Computed values

When FeCo2Ir2 (P63/mmc, No. 194) is calculated with r2SCAN, the magnetic moment is 0.23 Bohr magnetons per atom. We ran r2SCAN on Ta2VWN6 (Pmm2, No. 25) and found that its ΔH_f is -0.90 eV atom⁻¹. We ran r2SCAN on InPO4·H2O (P-1) and found that its ΔH_f is -1.86 eV atom⁻¹. We ran PBE on LuMgNiAl3 (Cmcm, No. 63) and found that its ΔH_f is -0.46 eV atom⁻¹. We ran r2SCAN on chromium monoboride (I41/amd, No. 141) and found that its mass density is 5.11 g cm⁻³, its energy relative to competing phases is 933 meV atom⁻¹, its cohesion energy is 4.33 eV atom⁻¹ and its density of states at the Fermi level is 0.49 per eV per atom. When CrB (orthorhombic, Cmcm) is measured, the density is 6.17 g/cm³. We ran r2SCAN on Y2Au4InSn (R-3m) and found that its ΔH_f is -0.74 eV atom⁻¹. We ran r²SCAN+rVV10 on Cs2AgCl3 (Pnma) and found that its volume is 33.7 Å³/atom. Experiment gives it a volume of 34.51 Å³/atom (diffraction). We ran r2SCAN on Ba2MgIrO6 (Fm-3m, No. 225) and found that its mass density is 7.38 g cm⁻³, its energy relative to competing phases is -65 meV atom⁻¹ and its cohesion energy is 5.31 eV atom⁻¹.